Calculated properties

When CHfN5V5 (P3m1) is calculated with GFN1-xTB (tight binding) (remark: without LO-TO splitting), the highest zone-center phonon frequency is 563 cm⁻¹. We ran PBEsol on CNZr3 (R-3) (remark: without LO-TO splitting) and found that its highest zone-center phonon frequency is 574 cm⁻¹. We ran PET-MAD-S 1.6 (machine-learned potential) on Ti3W4 (Fmmm) (remark: without LO-TO splitting) and found that its highest zone-center phonon frequency is 213 cm⁻¹. We ran r2SCAN on CuPt-ordered GaAlAs2 (R3m) (remark: without LO-TO splitting) and found that its highest zone-center phonon frequency is 364 cm⁻¹. When Ge3Si (P3m1) is calculated with PBE (remark: without LO-TO splitting), the highest zone-center phonon frequency is 379 cm⁻¹. We ran PBE on TiMoN2 (P63/mmc) (remark: without LO-TO splitting) and found that its highest zone-center phonon frequency is 596 cm⁻¹. Measurements on HgS (P3221) find a highest zone-centre phonon of 342 cm⁻¹ (Raman and infrared spectroscopy). We ran PBE on HgS (P3_221) (remark: without LO-TO splitting) and found that its highest zone-center phonon frequency is 340 cm⁻¹. When Al4As3P (Amm2) is calculated with GFN1-xTB (tight binding) (remark: without LO-TO splitting), the highest zone-center phonon frequency is 393 cm⁻¹. When Cd5S3Se2 (R3m) (+1% equibiaxial strain in (0001)) is calculated with PBEsol (remark: without LO-TO splitting), the highest zone-center phonon frequency is 286 cm⁻¹. We ran PET-OMAD-S (machine-learned potential) on InMo3S3 (P6_3/m) (remark: without LO-TO splitting) and found that its highest zone-center phonon frequency is 358 cm⁻¹. We ran optB88-vdW on SiTa (P6_3/mmc) (at a pressure of 1.5 GPa) (remark: without LO-TO splitting) and found that its highest zone-center phonon frequency is 456 cm⁻¹. We ran EAM (force field) on Co4Pd3Ni (Amm2) (remark: without LO-TO splitting) and found that its highest zone-center phonon frequency is 269 cm⁻¹.